DFT results

[GGA-PBEsol] bismuth titanium aluminum oxide Bi2TiAlO6 [Fm-3m], at 6 GPa (remark: doubtful): density of states within about 0.2 eV of the Fermi energy = 0.318 states/eV per atom
[GGA-PBE] hafnium mononitride [P63/mmc]: density of states within about 0.2 eV of the Fermi energy = 0.263 states/eV per atom, VRH shear modulus G = 150.5 GPa, Hill-averaged Young's modulus = 376.9 GPa, elastic stiffness c11 = 499.1 GPa, elastic stiffness c12 = 144.0 GPa, elastic stiffness c13 = 116.3 GPa [lab value: HfN (rock salt, Fm-3m): shear modulus 174 GPa, Young's modulus 411 GPa]
[TPSS] intermetallic PdAuPb4 [I422], (001)-plane biaxial strain: +2.4%: density of states within about 0.2 eV of the Fermi energy = 0.464 states/eV per atom
[GGA-PBEsol] InAlO3 [Pm-3m]: density of states within about 0.2 eV of the Fermi energy = 0.232 states/eV per atom, VRH shear modulus G = 89.40 GPa, Hill-averaged Young's modulus = 232.7 GPa, elastic stiffness c11 = 297.3 GPa, elastic stiffness c12 = 144.7 GPa, elastic stiffness c44 = 99.35 GPa
[GGA-PBEsol] tantalum zirconium carbide Ta2ZrC3 [I4/mmm], in the unit cell of Hf2ZrC3: density of states within about 0.2 eV of the Fermi energy = 0.320 states/eV per atom, intraband plasma frequency ωp (E ∥ ab) = 6.251 eV, orientation-averaged ρλ product = 9.610 10⁻¹⁶ Ω m², ρλ perpendicular to the c-axis = 9.815 10⁻¹⁶ Ω m², ρλ along the c-axis = 9.226 10⁻¹⁶ Ω m²
[LDA] ReSSe [P-6m2], on the lattice of WSSe: density of states within about 0.2 eV of the Fermi energy = 0.886 states/eV per atom, maximum spin magnetic moment on a single atom = 0.001 μB
[optB88-vdW] intermetallic Zn3Al5 [P2/m] (remark: doubtful): density of states within about 0.2 eV of the Fermi energy = 0.303 states/eV per atom
[GGA-PBEsol] RuCo2Ni3Si3 [Amm2]: density of states within about 0.2 eV of the Fermi energy = 0.724 states/eV per atom
[LDA] intermetallic Zr2W [Cmmm]: density of states within about 0.2 eV of the Fermi energy = 1.290 states/eV per atom
[TPSS] tantalum vanadium selenide TaVSe5 [Pm], in the unit cell of TaNbSe5: density of states within about 0.2 eV of the Fermi energy = 0.394 states/eV per atom, near-EF spin polarization = 58.11 %, maximum spin magnetic moment on a single atom = 1.791 μB
[rSCAN] copper bismuth sulfide CuBiS2 [P3m1], at 6 GPa: density of states within about 0.2 eV of the Fermi energy = 0.555 states/eV per atom, Fermi-surface average of vF = 4.380 10⁵ m/s
[GGA-PBE] Si2CGe [P-4m2]: density of states within about 0.2 eV of the Fermi energy = 0.195 states/eV per atom, Fermi-surface average of vF = 4.798 10⁵ m/s
[LDA] ordered Hf0.25Zr0.25Ti0.5Si [Pmmm]: density of states within about 0.2 eV of the Fermi energy = 0.527 states/eV per atom
[AM05] intermetallic FeCoPd [P3m1], +2% [0001] uniaxial strain, lateral dimensions fixed: density of states within about 0.2 eV of the Fermi energy = 1.252 states/eV per atom, Fermi-surface average of vF = 2.328 10⁵ m/s, near-EF spin polarization = -73.81 %, maximum spin magnetic moment on a single atom = 2.716 μB
[GGA-PBE] ordered Ni2In1.5Al1.5 [P2/m], -1.2% [100] uniaxial strain: density of states within about 0.2 eV of the Fermi energy = 0.318 states/eV per atom, uniaxial stress σ (positive in tension) = -2.187 GPa
[r²SCAN] ordered Ta0.5Nb0.5C [P4/mmm], (110)-plane biaxial strain: +2%: density of states within about 0.2 eV of the Fermi energy = 0.330 states/eV per atom, Fermi-surface average of vF = 8.799 10⁵ m/s
[AM05] PdNi [P-6m2], -0.75% biaxial strain in the (10-10) plane: density of states within about 0.2 eV of the Fermi energy = 1.915 states/eV per atom, Fermi-surface average of vF = 2.054 10⁵ m/s, near-EF spin polarization = -81.75 %, maximum spin magnetic moment on a single atom = 0.813 μB, total energy per atom referenced to zero strain = 1.307 meV per atom, mean in-plane stress (negative in compression) = -2.274 GPa
[GGA-PBEsol] intermetallic RuFe2Co [P4/mmm]: density of states within about 0.2 eV of the Fermi energy = 1.343 states/eV per atom, Fermi-surface average of vF = 2.415 10⁵ m/s, near-EF spin polarization = -11.41 %, maximum spin magnetic moment on a single atom = 2.572 μB
[r²SCAN] Ga3PAsSb [P3m1], (0001)-plane biaxial strain: +0.75%: density of states within about 0.2 eV of the Fermi energy = 0.014 states/eV per atom
[vdW-DF] NaCuB2Te4 [I422], at 2 GPa: density of states within about 0.2 eV of the Fermi energy = 0.096 states/eV per atom
[PW91] yttrium iron silicide YFe2Si2 [I4/mmm], (001) in-plane biaxial strain of +2%, no out-of-plane cell relaxation: density of states within about 0.2 eV of the Fermi energy = 0.847 states/eV per atom
[TPSS] TaWCN [Pmm2], +2% biaxial strain in the (001) plane: density of states within about 0.2 eV of the Fermi energy = 0.067 states/eV per atom
[LAK] intermetallic Ru2Ga3 [P63/mmc]: density of states within about 0.2 eV of the Fermi energy = 0.405 states/eV per atom
[GGA-PBEsol] intermetallic TlIn [R-3m]: density of states within about 0.2 eV of the Fermi energy = 0.443 states/eV per atom, Fermi-surface average of vF = 12.44 10⁵ m/s
[LDA] intermetallic NiPt [R-3m], (0001)-plane biaxial strain: +1%: density of states within about 0.2 eV of the Fermi energy = 1.663 states/eV per atom, Fermi-surface average of vF = 3.030 10⁵ m/s, near-EF spin polarization = -64.80 %, maximum spin magnetic moment on a single atom = 0.764 μB [lab value: unstrained Ni0.5Pt0.5 (alloy, Fm-3m): ordered moment 0.28 μB (for Ni, magnetic diffuse neutron scattering)]
[rSCAN] intermetallic LaPdInGa [Cmmm]: density of states within about 0.2 eV of the Fermi energy = 0.608 states/eV per atom
[r²SCAN] As2IrCoO6 [P4mm]: density of states within about 0.2 eV of the Fermi energy = 0.272 states/eV per atom, near-EF spin polarization = -18.01 %, maximum spin magnetic moment on a single atom = 2.432 μB
[GGA-PBEsol] Nb2W2Mo [Cm], +3% biaxial strain in the (001) plane: density of states within about 0.2 eV of the Fermi energy = 0.539 states/eV per atom, total energy per atom referenced to zero strain = 33.60 meV per atom, mean in-plane stress (negative in compression) = 10.95 GPa
[LDA] intermetallic LiYCu4 [F-43m], -0.75% [110] uniaxial strain: density of states within about 0.2 eV of the Fermi energy = 0.577 states/eV per atom, total energy per atom referenced to zero strain = 0.218 meV per atom, uniaxial stress σ (positive in tension) = -0.792 GPa
[GGA-PBE] hexagonal iron germanide: density of states within about 0.2 eV of the Fermi energy = 0.772 states/eV per atom, near-EF spin polarization = -48.09 %, maximum spin magnetic moment on a single atom = 1.410 μB [lab value: ordered moment 1.5 μB (B35-type hexagonal kagome (CoSn type), single crystal, for Fe, neutron scattering)]
[PBE+D3(BJ)] dicalcium nitride [R-3m]: density of states within about 0.2 eV of the Fermi energy = 0.312 states/eV per atom, Fermi-surface average of vF = 4.446 10⁵ m/s
[LDA] Ge2Ga2S5 [P-3m1]: density of states within about 0.2 eV of the Fermi energy = 0.134 states/eV per atom, elastic stiffness c11 = 76.56 GPa, elastic stiffness c12 = 97.41 GPa, elastic stiffness c13 = 29.87 GPa, elastic stiffness c33 = 65.68 GPa, elastic stiffness c44 = 2.58 GPa